compound	space group	functional	volume [Å³ per atom]	observed
wurtzite gallium mononitride	-	hybrid DFT (HSE06)	11.4	volume = 11.52 Å³/atom (diffraction)
hexagonal HgKAs	No. 194	DFT (r2SCAN)	29.9	volume = 29.24 Å³/atom (diffraction)
monoclinic CoTeSeCl	No. 12	r2SCAN+rVV10	21.8	-
rhombohedral AlLuCO	No. 166	DFT (r2SCAN)	12.7	-
trigonal YLiSe<sub>2</sub>	No. 156	r2SCAN+rVV10	23.7	-
orthorhombic CuRbO<sub>2</sub>	No. 63	r2SCAN+rVV10	18.9	volume = 19.50 Å³/atom (diffraction)
orthorhombic Zn<sub>2</sub>Ni<sub>3</sub>Th	No. 65	DFT (r2SCAN)	14.9	-
monoclinic Al<sub>2</sub>Ba<sub>3</sub>Te<sub>6</sub>	No. 15	r2SCAN+rVV10	36.9	-
tetragonal La<sub>3</sub>CaSb<sub>2</sub>	No. 107	DFT (r2SCAN)	32.6	-
monoclinic La<sub>3</sub>Si<sub>3</sub>Cl<sub>2</sub>	No. 12	r2SCAN+rVV10	25.2	-
rhombohedral BiLi<sub>3</sub>Se<sub>2</sub>Br<sub>2</sub>	No. 166	r2SCAN+D4	22.5	-
orthorhombic Hg<sub>2</sub>LaI<sub>3</sub>	No. 63	r2SCAN+rVV10	37.4	-
tetragonal GaMoZr	No. 139	DFT (r2SCAN)	17.8	-
cubic MgPb<sub>2</sub>TeO<sub>6</sub>	No. 225	DFT (r2SCAN)	12.7	volume = 12.79 Å³/atom (diffraction)
tetragonal Sn<sub>3</sub>IrBa	No. 107	DFT (r2SCAN)	26.6	-
orthorhombic P<sub>3</sub>N<sub>5</sub> (phosphorus(V) nitride)	No. 44	hybrid DFT (HSE06)	10.9	volume = 9.25 Å³/atom (diffraction)